Simulation summary

Mg5O6Zn (space group Cmmm), (001) in-plane biaxial strain of -1%
functional: PBEsol
first-shell Zn bond distance (max.): 2.126 Å
lattice strain Δd/d0 of the (001) planes: 0.726 %

Ge5Sb8Si (space group Pm)
functional: PBEsol
remark: doubtful
DOS within ~0.4 eV of EF: 0.385 states/eV per atom

Te2W, two-dimensional crystal
functional: PBE
remark: without LO-TO splitting
highest Γ-point phonon frequency: 240 cm^-1

MgO6ReSr2 (space group Fm-3m)
functional: PBEsol
remark: doubtful
volume: 12.2 Å^3/atom
experimental value: MgO6ReSr2 (I4/mmm): volume 12.30 Å³/atom (diffraction)